Computed values

hybrid DFT (HSE06) gives rhombohedral BaTiF6 (space group No. 166) an average volume per atom of 14.6 A^3/atom.
r²SCAN+SOC predicts that neutral antisite Al on the Pd sublattice (AlPd) in rhombohedral BaSrPdAl (space group No. 160) (pure-element reservoirs, 28-atom supercell) (remark: doubtful: it includes the strain energy of another functional's geometry) has an energy of formation of 1.04 eV.
DFT-LDA predicts that the orthorhombic Ag2HgSI2 (100) surface (space group No. 36) (20.3 Å thin film) has an EA of 4.59 eV.
hybrid DFT (HSE06) gives the orthorhombic MnCr2TaO8 (100) surface (space group No. 65) (9.5 Å thin film) (remark: not the ground state) a magnetic moment per atom of 0.67 μB/atom.
DFT (r2SCAN) gives a neutral Ni monovacancy (VNi) in trigonal RuNi2Al3 (space group No. 164) (36 atoms per supercell) a DOS within ~0.4 eV of E_F of 0.441 states/eV per atom.
DFT (r2SCAN) gives the rhombohedral CoPd2Ni (11-20) surface (space group No. 160) (4.0 Å thin film) a DOS within ~0.2 eV of E_F of 0.712 states/eV per atom, a DOS spin polarization near E_F of -52.85 % and a maximum site-projected spin moment of 2.214 Bohr magnetons.
hybrid DFT (HSE06) predicts that the A15 Fe (001) surface (space group No. 223) (11.6 Å thin film) has a vacuum work function of 3.70 eV. In the lab, Fe (Im-3m) shows a work function of 4.67 eV ((001) face).
DFT (PBEsol) predicts that the (001) surface of MnO2 (space group Fd-3m) (8.0 Å film) (remark: not the ground state) has a vacuum work function of 5.75 eV. Measurements on MnO2 (β, P42/mnm) find a work function of 5.38 eV (pyrolytic, high vacuum after heat treatment).
rVV10 predicts that a sheet of tetragonal Cu2Bi2O2SSe (space group No. 99) (3L) (remark: doubtful) has a vacuum work function of 6.11 eV.
PET-OMat-S (machine-learned potential) gives the (11-20) surface of Co3PtNi2 (space group P3m1) (5.1 Å film) a surface energy of 2.23 J/m^2.
SevenNet-l3i5 (machine-learned potential) gives monoclinic Ta3GeSi5 (space group No. 5) an average volume per atom of 15.0 A^3/atom.
DFT (r2SCAN) gives a neutral Si vacancy (site 11 of 12) in Si6C (space group R3m) (42-atom cell) a DOS within ~0.4 eV of E_F of 0.133 states/eV per atom.